According to r2SCAN+rVV10, fluorite-type PtAl₂ (Fm3̄m) has a volume of 17.0 Å3/atom. Experimentally, it has a volume of 17.20 Å³/atom (diffraction).